Calculations on CuCaB (P-6m2, no. 187) with r2SCAN meta-GGA yield a theoretical density of 3.951 g/cm³, a mean NN distance of 2.383 angstrom, a unit cell dimension a of 3.610 angstrom, a c lattice constant of 4.262 angstrom and a Cu-site bond length averaged over the 3 nearest neighbours of 2.084 angstrom. With HISS, we obtain for Ga4S4TeSe (Imm2, no. 44) (cell parameters taken from Al4S4TeSe) a computed direct gap E_g,dir of 3.436 eV. With DFT (PBEsol), we obtain for Sn2SeS3 (R-3m, no. 166) (-2.4% equibiaxial strain in (0001)) (remark: doubtful) a direction-averaged optical dielectric constant of 8.248 and an orientationally averaged refractive index in the long-wavelength limit of 2.872. With GW (G0W0@HSE06), we obtain for CsHO (Cmc21, no. 36) (cell parameters taken from RbHO) a computed bandgap of 6.25 eV. With DFT (PBEsol), we obtain for MgZn3STe3 (R3m) (on the lattice of CdZn3STe3) (remark: without LO-TO splitting) a highest-frequency Γ mode without LO–TO splitting of 322 cm⁻¹. Calculations on Sn4Se3Te (R-3m, no. 166) (cell parameters taken from Pb4Se3Te) with r2SCAN meta-GGA (remark: without LO-TO splitting) yield a highest-frequency Γ mode without LO–TO splitting of 138 cm⁻¹. With DFT-LDA, we obtain for Au5Rh3Ti4 (C2/m, no. 12) a DOS within ~0.4 eV of E_F of 1.000 states/eV per atom. With DFT (PBEsol), we obtain for Ag2O3 (Fdd2, no. 43) (-2% equibiaxial strain in (100)) a mean atomic volume of 12.1 Å^3/atom. In the lab, unstrained Ag2O3 (Fdd2) shows a volume of 12.36 Å³/atom (diffraction). Calculations on In2Bi2STe5 (R3m, no. 160) with HISS yield a computed bandgap of 0.59 eV. Calculations on chalcopyrite MgSiAs2 (I-42d) with GLLB-SC yield a computed direct gap E_g,dir of 2.229 eV. Experiment gives MgSiAs2 (I-42d) a band gap of 1.83 eV. With HSE06 hybrid DFT, we obtain for IrHfGe (P-6m2, no. 187) an elastic constant C13 of 106.7 GPa, an elastic constant C33 of 289.2 GPa, an elastic constant C44 of 87.64 GPa, a ν_VRH of 0.297, a speed of sound (longitudinal, polycrystalline) of 4.724 km/s and a transverse acoustic velocity v_T in polycrystalline form of 2.537 km/s. With PET-MAD-S 1.6 (machine-learned potential), we obtain for Na2In3Br4Cl (C2/m) a shear modulus (VRH average) of 7.64 GPa, an isotropic Young's modulus in the Voigt–Reuss–Hill (VRH) scheme of 20.01 GPa, a Γ-point frequency of the computational cell's topmost phonon branch of 168.3 cm⁻¹, a formation energy referenced to the C2/m phases of Na2In3Br5 and Na2In3Cl5 of 6.006 meV atom⁻¹, a ν_VRH of 0.309 and a speed of sound (longitudinal, polycrystalline) of 2.647 km/s. Calculations on TaW4N5 (P-6m2, no. 187) with DFT (PBEsol) yield an elastic constant C33 of 762.0 GPa, an elastic constant C44 of 135.3 GPa, a ν_VRH of 0.296, a speed of sound (longitudinal, polycrystalline) of 6.330 km/s, a transverse acoustic velocity v_T in polycrystalline form of 3.408 km/s and a θ_D from elastic constants of 522.9 K. Calculations on In2Ga3AsP4 (R3m) with DFT (PBEsol) yield a shear modulus (VRH average) of 39.95 GPa, an isotropic Young's modulus in the Voigt–Reuss–Hill (VRH) scheme of 101.2 GPa, an elastic constant C11 of 129.3 GPa, an elastic constant C12 of 43.46 GPa and an elastic constant C13 of 38.55 GPa. Calculations on MgTl2SeSTe2 (P1) with r2SCAN meta-GGA (remark: without LO-TO splitting) yield a highest-frequency Γ mode without LO–TO splitting of 318 cm⁻¹. Calculations on Ag2Si (R-3m, no. 166) (cell parameters taken from Li2Si) with DFT (PBEsol) yield a bulk resistivity at room temperature of 16.9 micro-ohm cm. Calculations on Al2SSe2 (Imm2, no. 44) with PET-MAD-S 1.6+D3(BJ) (machine-learned potential) yield a lowest optical phonon frequency at Γ (imaginary shown as negative) of 96.62 cm⁻¹. With DFT (PBEsol), we obtain for SrYO4 (Cm) a shear modulus (VRH average) of 25.15 GPa, an isotropic Young's modulus in the Voigt–Reuss–Hill (VRH) scheme of 68.57 GPa, a ν_VRH of 0.363, a speed of sound (longitudinal, polycrystalline) of 5.033 km/s, a transverse acoustic velocity v_T in polycrystalline form of 2.333 km/s and a θ_D from elastic constants of 321.5 K. With r2SCAN meta-GGA, we obtain for Zr3CN (R-3, no. 148) a bulk resistivity at room temperature of 124.3 micro-ohm cm. With DFT (PBEsol), we obtain for CdHg2Zn2S5 (R3m) a lowest optical phonon frequency at Γ (imaginary shown as negative) of 21.93 cm⁻¹ and a lattice thermal conductivity perpendicular to the c axis at 300 K of 2.349 W/(m·K). With r2SCAN meta-GGA, we obtain for YMg5Pd3Zn3 (Imm2) a formation energy per atom of -0.43 eV/atom. With DFT (PBEsol), we obtain for Li2TaNbO6 (Imm2) an orientationally averaged effective hole mass (harmonic average) of 1.652 mₑ. With HSE12, we obtain for Y4C2SSe (P-6m2, no. 187) (remark: doubtful) a computed direct gap E_g,dir of 1.240 eV. Calculations on NbTaLu2Se8 (C2, no. 5) with PET-OMat-S (machine-learned potential) yield a mean atomic volume of 24.5 Å^3/atom. With PBEsol+DMFT, we obtain for Ni4AgSb (C2/m) a largest lasting magnetic moment of any d shell in the paramagnetic regime of 0.186 μ_B, a maximum equal-time d-shell moment of 0.982 μ_B and an effective mass enhancement of 1.717. With r2SCAN+rVV10, we obtain for MnRuTe4 (P2/m, no. 10) a lowest optical phonon frequency at Γ (imaginary shown as negative) of 48.27 cm⁻¹. Calculations on CN (Pnnm, no. 58) (uniaxial strain ε = -1% along [010]) with HSE06 hybrid DFT (remark: without LO-TO splitting) yield a highest-frequency Γ mode without LO–TO splitting of 1403 cm⁻¹. In the lab, unstrained CN (Pbca) shows a highest zone-centre phonon of 2340 cm⁻¹ (20 K, Raman spectroscopy). With DFT (PBEsol), we obtain for TiSi (Cmcm) a DOS within ~0.2 eV of E_F of 0.377 states/eV per atom, an avg. Fermi velocity v_F of 3.359 10⁵ m/s, a shear modulus (VRH average) of 97.00 GPa, an isotropic Young's modulus in the Voigt–Reuss–Hill (VRH) scheme of 240.8 GPa, a ν_VRH of 0.241 and a speed of sound (longitudinal, polycrystalline) of 8.088 km/s. Measurements on TiSi (Pnma) find a Young's modulus of 255 GPa (polycrystal, nanoindentation at 50 mN). Calculations on Rh3Au (P-6m2, no. 187) (cell parameters taken from IrRh3) with r2SCAN meta-GGA yield a product of resistivity and electron mean free path in the ab plane of 4.824 10⁻¹⁶ Ω m² and a ρλ along the c-axis of 5.139 10⁻¹⁶ Ω m². With HSE06 hybrid DFT, we obtain for Fe3Li2NaO6 (C2/m, no. 12) a computed bandgap of 2.66 eV. With MACE-MPA-0 (machine-learned potential), we obtain for Sc2HfN3 (Immm) (remark: without LO-TO splitting) a highest-frequency Γ mode without LO–TO splitting of 546 cm⁻¹. Calculations on LaClBrI (R3m, no. 160) with LAK yield an orientationally averaged effective hole mass (harmonic average) of 0.892 mₑ.